crystal; space group; case; functional; remark; maximum local spin moment [Bohr magnetons]; experiment
Ag₂Cr₃S₆Te; P6̄2m; -; DFT-HSE06; -; 1.570; -
Sc₉Al₉SN₁₇; P31m; -; LAK; -; 0.185; -
chromous fluoride; P2₁/c; -; DFT-HSE06; -; 3.775; ordered moment = 3.6 μB (for Cr, give or take 0.2, at 1.9 K, by neutron diffraction, on a powder)
MnPtSeS3; -; sheet; PBE+U; -; 3.473; -
MnZnAl₄Te₈; P1; -; DFT-PBEsol; -; 4.090; -
NaCoF₄; Cmmm; (010)-oriented surface, 7.1 Å film; DFT-PBEsol; -; 2.953; -
Ni₂SbPS₆; P31m; two-dimensional (2D) nanosheet, 2 layers; DFT (LDA); -; 0.004; -
O3-sodium chromium oxide; R3̄m; -; DFT-PBE; not the ground state; 2.781; -